Computed values

| crystal | symmetry | theory | result | observed |
|---|---|---|---|---|
| δ-ZnAu2(CN)4 | C2/c | r2SCAN | E<sub>g</sub> (r2SCAN, no SOC) 3.07 eV | - |
| RbHg2InS4 | I222 | r2SCAN+rVV10 | EFG tensor eigenvalue V<sub>zz</sub> for Rb 2.17 ×10²¹ V/m²; rubidium electric field gradient (EFG) asymmetry parameter 0.39; absolute value of eQV_zz/h at the rubidium nucleus 7.02 MHz; highest pure quadrupole resonance frequency of rubidium 3.60 MHz; EFG tensor eigenvalue V<sub>zz</sub> for In 2.18 ×10²¹ V/m²; indium electric field gradient (EFG) asymmetry parameter 0.04 | - |
| CsTaNiS3 | P21/m | r2SCAN | CIELAB lightness L* 60; redness (a*) -4; b* coordinate in CIELAB colour space 3; C*<sub>ab</sub> 5 | - |
| Ga2O3 | Pbcn | r2SCAN | electron mass parallel to the c-axis 0.24 m_e; electron mass parallel to the b-axis 0.24 m_e; effective mass of electrons along the crystallographic a axis 0.25 m_e | Ga2O3 (beta, monoclinic, C2/m): electron mass 0.28 m_e; Ga2O3 (β, C2/m): electron mass 0.28 m_e (isotropic average, n-type, optical Hall effect) |
| Sr<sub>3</sub>Rh<sub>7</sub>P<sub>2</sub> (strontium rhodium phosphide) | R-3m, rhombohedral | r2SCAN | shear modulus μ 48.3 GPa; elastic modulus (E) 126 GPa; Poisson's coefficient ν 0.30; theoretical density 7.98 g/cm³; hydrostatic bulk modulus 106 GPa; A<sub>U</sub> 0.39 | - |
| Tl<sub>2</sub>Pd<sub>3</sub>PtS<sub>6</sub> (thallium palladium platinum sulfide) | P-3m1, trigonal | r2SCAN | number of 6s electrons per thallium atom in filled states 1.9; barycentre of the filled part of the Tl 6s band referenced to the valence band edge E<sub>v</sub> -4.66 eV; number of 6p electrons per thallium atom in filled states 0.9; number of 4d electrons per palladium atom in filled states 8.9; barycentre of the filled part of the Pd 4d band referenced to the valence band edge E<sub>v</sub> -2.82 eV; number of 5d electrons per platinum atom in filled states 8.2 | - |
| C7H7IN2O3 | P-1 | r2SCAN+rVV10 | number of 2p electrons per carbon atom in filled states 2.6; barycentre of the filled part of the C 2p band referenced to the valence band edge E<sub>v</sub> -5.61 eV; number of 1s electrons per hydrogen atom in filled states 0.6; barycentre of the filled part of the H 1s band referenced to the valence band edge E<sub>v</sub> -6.41 eV; number of 2p electrons per oxygen atom in filled states 4.3; barycentre of the filled part of the O 2p band referenced to the valence band edge E<sub>v</sub> -4.32 eV | - |
| Li<sub>2</sub>SnVBr<sub>6</sub> (lithium tin vanadium bromide) | R3, rhombohedral | HSE06 | calculated energy gap 3.5 eV | - |